Formula & Symmetry & Case & Method & Remark & Volume [Å^3/atom] & experiment \\
\hline
BiLa$_2$Te$_2$Y & Imm2 & uniaxial strain ε = +2.4% along [001] & r²SCAN & - & 33.7 & - \\
IrRu & P$\bar{3}$m1 & - & SCAN & - & 13.5 & - \\
CsAlSe2 & Immm & at 8 GPa & TPSS & - & 26.1 & - \\
C$_4$Ga$_4$Si & P6$_3$mc & biaxial ε$_∥$ = -0.75%, (0001) plane & HSE & - & 11.7 & - \\
AuCa$_2$S$_6$Sc & Fm$\bar{3}$m & - & PET-OMat-S (machine-learned potential) & - & 22.9 & - \\
ordered Mg$_{0.5}$Cd$_{0.25}$Zn$_{0.25}$S & P1 & - & PET-OMat-S (machine-learned potential) & - & 23.1 & - \\
Mg$_2$O$_8$STe & P$\bar{4}$m2 & - & GGA-PBEsol & - & 23.0 & - \\
HfTiNbGa & P4mm & - & GGA-PBEsol & - & 17.4 & - \\
C$_{13}$H$_{16}$Ru & P$\bar{1}$ & external pressure of 8 GPa & rev-vdW-DF2 & - & 6.6 & C13H16Ru (P-1) at ambient pressure: volume = 8.54 Å³/atom (100 K, diffraction) \\
BSe & R-3m & at 2 GPa & r2SCAN+D4 & - & 15.5 & - \\
As$_2$CaLaPd$_2$ & P$\bar{3}$m1 & biaxial ε$_∥$ = -2.25%, (0001) plane & r²SCAN & - & 21.3 & - \\
Al$_2$CoCu$_2$Nb & Pmma & - & SevenNet-0 (machine-learned potential) & - & 13.4 & - \\
Ag2LiSbSe4 & I-42m & - & PET-OMAD-S+D3(BJ) (machine-learned potential) & - & 25.0 & - \\
Cr3Al2B2 & Cmmm & +2% biaxial strain in the (001) plane & r²SCAN & not the ground state & 10.9 & - \\
Ag$_4$Sc$_5$Sn & P4/mmm & - & r2SCAN+SOC & - & 20.5 & - \\
ordered GeS$_{0.5}$Se$_{0.25}$Te$_{0.25}$ & R3m & R3m site ordering, fraction of unlike pairs = 40% & r²SCAN & - & 23.4 & - \\
Mo$_3$Nb & Cmcm & - & r²SCAN & - & 16.2 & - \\
SbScSeTe$_2$ & R3m & - & SCAN+rVV10 & - & 29.0 & - \\
GeO$_2$ & P2$_1$/c & - & rev-vdW-DF2 & - & 17.5 & GeO2 (P42/mnm): volume = 9.21 Å³/atom (diffraction) \\
NaPb2GaO4 & I-42m & - & optB88-vdW & - & 17.8 & - \\
Nb & Fd$\bar{3}$m & - & BLYP & - & 19.7 & Nb (Im-3m): volume = 18.56 Å³/atom (diffraction) \\
MoN$_2$Ta & Pmm2 & Pmm2 site ordering, fraction of unlike pairs = 17% & r²SCAN & - & 10.4 & - \\
ordered Sn$_{1.5}$Si$_{1.5}$Pb & P3m1 & - & MS-B86bl & - & 30.9 & - \\
4H-CSi & P6$_3$mc & initialized in the P63mc phase & r²SCAN & - & 10.3 & CSi (R3m): volume = 10.35 Å³/atom (diffraction) \\
MoReS4 & Pmmn & - & r2SCAN+D3(BJ) & - & 17.7 & - \\
As$_3$MoPRe & Cm & - & r²SCAN & - & 16.2 & - \\
MnFeCo2Ni & Fmm2 & -2.4% biaxial strain in the (001) plane & SevenNet-0 (machine-learned potential) & doubtful: it relaxed to a cell whose proportions differ from the given one's by over 8% & 10.5 & - \\
AlAuPd$_2$ & P4/mmm & - & AM05 & - & 14.8 & - \\
chalcopyrite CuTe$_2$Tl & - & - & GGA-PBEsol & - & 30.7 & - \\
LiO$_3$Ru & R$\bar{3}$ & - & vdW-DF3-opt2 & - & 10.6 & - \\
Ir5Ni7 & P3m1 & - & GGA-PBEsol & - & 12.2 & - \\
CoNi$_5$ & C2/m & biaxial ε$_∥$ = +1%, (001) plane & GGA-PBEsol & - & 10.5 & - \\